monoclinic WO2 in P21/c by AM05 → volume 11.0 Å³/atom; vs experiment: volume = 11.09 Å³/atom (diffraction)